2H-tin disulfide, sheet, 5 ML; LDA; directionally averaged hole effective mass (harmonic mean) 1.878 m_e
cadmium thioaluminate (CdAl₂S₄) (space group I4₁/amd, No. 141), point defect Se_S, 1 in every 16 substituted; vdW-DF; theoretical max. energy gap near EF 2.525 eV; theoretical E_LUMO − E_HOMO 2.525 eV; vs experimental value: undoped CdAl2S4 (I-4): band gap 3.82 eV (single crystal, 295 K, transmittance and reflectance)
MnPd₄Zn (space group P2₁/m, No. 11), neutral point defect V_Pd (next to 1 Mn, 8 Pd and 4 Zn), supercell size: 24 atoms; PBE (remark: not the ground state); average outward relaxation of the first-neighbor shell around the defect -0.043 Å; maximum change in position of a host atom 0.185 Å
lead sulfide (PbS) (space group P6₃mc, No. 186), (101̄0) surface plane, slab thickness = 7.1 Å; LDA (remark: doubtful: it includes the strain energy of another functional's geometry); surface energy σ 0.4 J/m2
V2FeCoPd6Ni6 (space group I-42m); PBEsol; ΔHf -0.1 eV/atom
Cd₃F₂Br₂Cl₂ (space group Fmmm, No. 69); PBEsol; ⟨ε∞⟩ 3.152
Sn₃SiGe₂O₁₂ (space group P2, No. 3); PBE; me* 0.44 m_e
beta-gallium(II) sulfide, sheet, 4 ML; PET-OMat-S+D3(BJ) (machine-learned potential); energy of cleavage 0.3 J/m2